hybrid DFT (HSE06) run on TiVRu2Si4 [P4/mmm] finished: V/N = 12.8 Å^3/atom
DFT-LDA run on rhombohedral Ga4Al3Sb4As3 [#160] finished: V/N = 25.5 Å^3/atom
DFT (PBEsol) run on rhombohedral CdAlAsS [#160] finished: V/N = 23.5 Å^3/atom
MACE-MPA-0 (machine-learned potential) run on hexagonal ordered BaZnGe0.5Sn0.5 [#187] finished: V/N = 30.3 Å^3/atom
DFT (PBEsol) run on cubic ordered Hf0.75Ti0.25O2 [#215] finished: V/N = 10.5 Å^3/atom
PET-MAD-S 1.6 (machine-learned potential) run on MoS3 [P63] finished: V/N = 20.1 Å^3/atom
hybrid DFT (HSE06) run on monoclinic ordered In1.5Ga0.5NAs [#8], +1% equibiaxial strain in (010) finished: V/N = 20.0 Å^3/atom
hybrid DFT (HSE06) run on monoclinic Co2SbAsS2 [#4] finished: V/N = 15.3 Å^3/atom
r2SCAN+D3(BJ) run on β-arsenic telluride, -1.6% equibiaxial strain in (0001) finished: V/N = 27.7 Å^3/atom [observed: unstrained As2Te3 (C2/m): volume = 28.25 Å³/atom (diffraction)]
optB88-vdW run on hexagonal zinc metatitanate finished: V/N = 10.6 Å^3/atom
hybrid DFT (HSE06) run on orthorhombic silver indium sulfide [#31] finished: V/N = 25.3 Å^3/atom [observed: AgInS2 (R-3m): volume = 19.76 Å³/atom (diffraction)]
EAM (force field) run on 3C-silver, -1.5% equibiaxial strain in (111) finished: V/N = 16.8 Å^3/atom [observed: unstrained Ag (Fm-3m): volume = 16.87 Å³/atom (diffraction)]